Computed values

Within PBE, CsRbSnI6 (F-43m) (+0.75% uniaxial strain along [111]) is found to have an atomic volume of 48.7 Å³ per atom.
Within MACE-MPA-0 (machine-learned potential), Sr₂PbHf₃O₉ (P4/mmm) (at 4 GPa) is found to have an atomic volume of 13.9 Å³ per atom.
Al₃AsSb₂ (P3m1) was studied in PET-OMAD-S+D3(BJ) (machine-learned potential), where its atomic volume equals 26.1 Å³ per atom.
ordered ZnSe₀.₅Te₀.₅ (P3m1) was studied in RPBE, where its atomic volume equals 27.7 Å³ per atom.
Ta3Al5 (P4/mmm) was studied in PBE, where its atomic volume equals 16.4 Å³ per atom.
Within PBEsol, fluorite-type platinum dialuminide is found to have an atomic volume of 17.0 Å³ per atom. As measured, it has a volume of 17.20 Å³/atom (diffraction).
ZrCo₆Ge₃Si₃ (P6̄m2) (-0.8% axial strain in the [11̄00] direction) was studied in MACE-MPA-0 (machine-learned potential), where its atomic volume equals 12.7 Å³ per atom.
MoAg (R-3m) was studied in r²SCAN, where its atomic volume equals 16.2 Å³ per atom.
ordered Mg₀.₄Zn₀.₆O (R3m) (-0.8% equibiaxial strain in (0001)) was studied in PET-OMat-S (machine-learned potential), where its atomic volume equals 12.2 Å³ per atom.
Within SevenNet-0 (machine-learned potential), Ni3Cu3Sn2 (Pmm2) (+3.6% uniaxial strain along [001]) is found to have an atomic volume of 13.6 Å³ per atom.
Within PBEsol, Ta2Nb4AsP5 (Imm2) (+1.5% biaxial strain in the (001) plane) is found to have an atomic volume of 16.0 Å³ per atom.
Within PET-MAD-S 1.6 (machine-learned potential), CdO (Fm-3m) (at 16 GPa) is found to have an atomic volume of 11.9 Å³ per atom. In the lab, CdO (Fm-3m) at ambient pressure shows a volume of 12.94 Å³/atom (diffraction).
Co₂NiPt₃ (P3̄m1) was studied in PET-OMat-S (machine-learned potential), where its atomic volume equals 13.5 Å³ per atom.
ScHO₂ (Cmc2₁) (at 2 GPa) was studied in rev-vdW-DF2, where its atomic volume equals 10.3 Å³ per atom.
Mn₃AuZn₂ (Cmmm) (+1.6% axial strain in the [001] direction) was studied in PBEsol, where its atomic volume equals 13.8 Å³ per atom.
NaYBi₆ (P4/mmm) (at 1.5 GPa) was studied in PET-OMAD-S (machine-learned potential), where its atomic volume equals 28.3 Å³ per atom.
Within PBE+D3(BJ), Ti₅AlI₂ (I4/mmm) (-3% axial strain in the [001] direction) is found to have an atomic volume of 20.6 Å³ per atom.
Within MACE-MPA-0 (machine-learned potential), Mo2CrN3 (Cmc21) is found to have an atomic volume of 9.5 Å³ per atom.
B2 NiGa (-1% equibiaxial strain in (110)) was studied in PBEsol, where its atomic volume equals 11.7 Å³ per atom. As measured, unstrained NiGa (Pm-3m) has a volume of 12.02 Å³/atom (diffraction).
Within PBEsol, Mn2STe (R-3m) is found to have an atomic volume of 18.0 Å³ per atom.
Cu2InAlO4 (P-6m2) (+1% uniaxial strain along [0001]) was studied in PET-OMat-S (machine-learned potential), where its atomic volume equals 12.2 Å³ per atom.
Within r²SCAN, YZrNO₂ (Pmma) is found to have an atomic volume of 13.9 Å³ per atom.
Within PBEsol, GaAl₂AsSb₂ (Imm2) (at 4.5 GPa) is found to have an atomic volume of 25.2 Å³ per atom.
ordered PbS₀.₅Se₀.₅ (Pmm2) was studied in PET-OMAD-S (machine-learned potential) (remark: doubtful), where its atomic volume equals 27.1 Å³ per atom.
Sr₂HfMnO₆ (P4/mmm) (P4/mmm before relaxation) was studied in PET-OMat-S (machine-learned potential) (remark: not the ground state), where its atomic volume equals 13.1 Å³ per atom.
rock-salt SnS (Fm-3m) was studied in r²SCAN, where its atomic volume equals 24.4 Å³ per atom. When SnS (Fm-3m) is measured, the volume is 24.39 Å³/atom (diffraction).
Within PBE, TiRuIr₂O₈ (Cmm2) is found to have an atomic volume of 10.9 Å³ per atom.
Within PBE+D3(BJ), VTaSe₄ (P6̄m2) is found to have an atomic volume of 19.9 Å³ per atom.
Pb₂HfTiO₆ (P4/mmm) was studied in PBE, where its atomic volume equals 13.4 Å³ per atom.
Within LDA, MgGa₂As₂ (Cmmm) is found to have an atomic volume of 19.5 Å³ per atom.
ordered W₀.₇₅Mo₀.₂₅ (Pm3̄n) was studied in revPBE, where its atomic volume equals 16.5 Å³ per atom.
Within PBEsol, In₂GaAlS₆ (P6̄m2) is found to have an atomic volume of 20.6 Å³ per atom.